Computed values

Calculations on hexagonal BaCu<sub>3</sub>B<sub>2</sub> in P6/mmm, No. 191 with PBEsol (remark: without LO-TO splitting) yield a highest optical phonon frequency at Γ of 444 cm-1. With BEEF-vdW, we obtain for graphite (carbon) in P6<sub>3</sub>/mmc, No. 194 (shear strain of +1.2% between the [11-20] and [0001] directions) (remark: doubtful: it relaxed to a cell whose proportions differ from the given one's by over 8%; without LO-TO splitting) a highest optical phonon frequency at Γ of 1568 cm-1. Measurements on unstrained C (P63/mmc) find a highest zone-centre phonon of 1338 cm⁻¹ (polycrystal, UV Raman). With PBEsol, we obtain for cubic MgZrRu<sub>4</sub> in F-43m, No. 216 (remark: without LO-TO splitting) a highest optical phonon frequency at Γ of 322 cm-1. Calculations on Ru4GeSi in P4/mmm with r²SCAN (remark: without LO-TO splitting) yield a highest optical phonon frequency at Γ of 396 cm-1. With PBEsol, we obtain for tetragonal Ag<sub>2</sub>MnPbTe<sub>4</sub> in I-42m, No. 121 (in the Ag<sub>2</sub>HgPbTe<sub>4</sub> lattice) (remark: without LO-TO splitting) a highest optical phonon frequency at Γ of 208 cm-1. Calculations on tetragonal Zn<sub>2</sub>SnSiN<sub>4</sub> in I-4, No. 82 (+2% biaxial strain parallel to (001), zero out-of-plane strain) with r²SCAN (remark: without LO-TO splitting) yield a highest optical phonon frequency at Γ of 765 cm-1. With r²SCAN, we obtain for tetragonal digallium pentatelluride in I4/m, No. 87 (remark: without LO-TO splitting) a highest optical phonon frequency at Γ of 236 cm-1. Calculations on trigonal BaPb<sub>2</sub>N<sub>2</sub> in P-3m1, No. 164 with LDA (remark: without LO-TO splitting) yield a highest optical phonon frequency at Γ of 469 cm-1.